Computed values

We ran DFT-r2SCAN on HfMo5 (No. 123) and found that its cell volume per atom is 16.4 Å^3/atom.
When MgCd3SeTe2S (No. 6) is calculated with DFT-PBEsol, the cell volume per atom is 29.8 Å^3/atom.
When 2H-tungsten diselenide (at 0.5 GPa) is calculated with PET-OMat-S+D3(BJ) (machine-learned potential), the cell volume per atom is 19.8 Å^3/atom. In experiments on WSe2 (P63/mmc) at ambient pressure, the volume is 20.26 Å³/atom (diffraction).
When Be4SO3 (No. 38) is calculated with r²SCAN+D3(BJ), the cell volume per atom is 8.8 Å^3/atom.
When KClF (I4/mmm) is calculated with PET-MAD-S 1.6 (machine-learned potential), the cell volume per atom is 21.9 Å^3/atom.
We ran DFT-r2SCAN on NaAcSbH (No. 187) (+2% uniaxial strain along [0001]) and found that its cell volume per atom is 24.1 Å^3/atom.
We ran mBEEF on stishovite (silicon dioxide) and found that its cell volume per atom is 7.8 Å^3/atom. In the lab, it shows a volume of 7.77 Å³/atom (diffraction).
We ran PET-MAD-S 1.6 (machine-learned potential) on HgCd4STe4 (No. 160) and found that its cell volume per atom is 33.2 Å^3/atom.
When InCdGaF6 (No. 149) is calculated with PET-MAD-S 1.6 (machine-learned potential), the cell volume per atom is 17.2 Å^3/atom.
When Ga2Al5P7 (No. 44) is calculated with DFT-PBEsol, the cell volume per atom is 20.4 Å^3/atom.
We ran DFT-r2SCAN on SrCuGe (No. 194) and found that its cell volume per atom is 23.4 Å^3/atom.
When Cu2GaAlSe4 (No. 82) is calculated with DFT-HSE06, the cell volume per atom is 22.0 Å^3/atom.